DFT results

[r²SCAN] HfCuRhIn (F-43m): volume = 16.5 Å³ per atom
[r2SCAN+SOC] AgAlSe2 (P-4m2): volume = 24.5 Å³ per atom [experimental value: AgAlSe2 (I-42d): volume = 23.83 Å³/atom (diffraction)]
[PBEsol] ordered Ga0.2Sc0.8N (Imm2): volume = 13.6 Å³ per atom
[r²SCAN] K4AuI2Cl (P2/m): volume = 39.2 Å³ per atom